| Crystal | Space group | Case | Method | Remark | Result | expt. |
|---|---|---|---|---|---|---|
| Tl2Te5 | Cmc21 | - | MGGAC | - | calculated smallest direct gap 0.506 eV | - |
| P2Te3 | C2/m | - | HSE06+D3(BJ) | doubtful | calculated smallest direct gap 0.603 eV | - |
| Bi2O2ClBr | - | 2D sheet, +2% biaxial strain in its plane | DFT-PBEsol | - | calculated smallest direct gap 2.845 eV | - |
| GeSi5 | C222 | +3% biaxial strain in the (001) plane, other dimensions held | evGW0@r²SCAN | - | calculated smallest direct gap 1.012 eV | - |
| CH4N2S | P-421m | - | HSE06+D3 | - | calculated smallest direct gap 5.190 eV; hole mass (harmonic mean over directions) 2.289 m_e | - |
| Pb2Hg2SeTe3 | Cm | - | sX-LDA | - | calculated smallest direct gap 0.502 eV | - |
| Ba2Au2Te2Se | C2/m | on the lattice of Ba2Ag2Te2Se | DFT-r2SCAN | - | calculated smallest direct gap 0.932 eV | - |
| BeFeSi | I4mm | - | DFT-PBEsol | - | calculated smallest direct gap 0.751 eV | - |
| Sb3N5 | C2/c | - | DFT-HSE06 | - | calculated smallest direct gap 1.145 eV | - |
| sodium beryllium arsenide (NaBe4As3) | P4/mmm | - | PBE0-1/3 | - | calculated smallest direct gap 2.769 eV | - |
| sodium cadmium sulfide (Na6CdS4) | P63mc | - | DFT-HSE06 | - | calculated smallest direct gap 3.031 eV | band gap = 2.92 eV (diffuse reflectance) |
| magnesium tin oxide (MgSn2O3) | P3m1 | - | GW (G₀W₀@HSE06) | - | calculated smallest direct gap 2.825 eV | - |
| orthorhombic BeSiN2 | Pna21 | -0.5% biaxial strain in the (010) plane | DD-r²SCANH | - | calculated smallest direct gap 7.624 eV | - |
| monoclinic WO3 | P21/c | +1.5% biaxial strain in the (010) plane | DD-RSH-CAM+SOC | - | calculated smallest direct gap 3.213 eV | unstrained WO3 (P21/c): smallest direct gap = 3.5 eV (direct optical gap, photoelectrochemical) |
| cadmium scandium tin oxide (CdSc2SnO6) | R3 | on the lattice of MgSc2SnO6 | DD-RSH-CAM | - | calculated smallest direct gap 5.716 eV | - |
| Cd2Mg4Se3S3 | P1 | - | DFT-r2SCAN | - | calculated smallest direct gap 2.639 eV | - |
| mercury lead selenide (HgPb4Se5) | R-3m | - | DFT-r2SCAN | - | calculated smallest direct gap 0.715 eV | - |
| PbSiO3 | Pm-3m | - | DFT-r2SCAN | - | calculated smallest direct gap 3.750 eV | - |
| lanthanum tantalum niobium oxide (La2TaNbO8) | C2 | -0.8% biaxial strain in the (100) plane | PBE0 | - | calculated smallest direct gap 6.328 eV | - |
| scandium indium aluminum nitride (Sc3InAl2N6) | Amm2 | - | DFT-HSE06 | - | calculated smallest direct gap 1.880 eV | - |
| calcium titanium oxide (Ca4Ti3O10) | I4/mmm | on the lattice of Ca4Zr3O10 | DFT-HSE06 | - | calculated smallest direct gap 3.512 eV | - |
| Sr2LuNbO6 | C2/m | on the lattice of Sr2LaNbO6 | mBJ | - | calculated smallest direct gap 4.130 eV | - |
| strontium selenide (SrSe2) | C2/c | on the lattice of CaSe2 | DFT-HSE06 | - | calculated smallest direct gap 1.309 eV | - |
| C8H10N2 | P21/c | at 8 GPa | DFT-r2SCAN | - | calculated smallest direct gap 5.651 eV | - |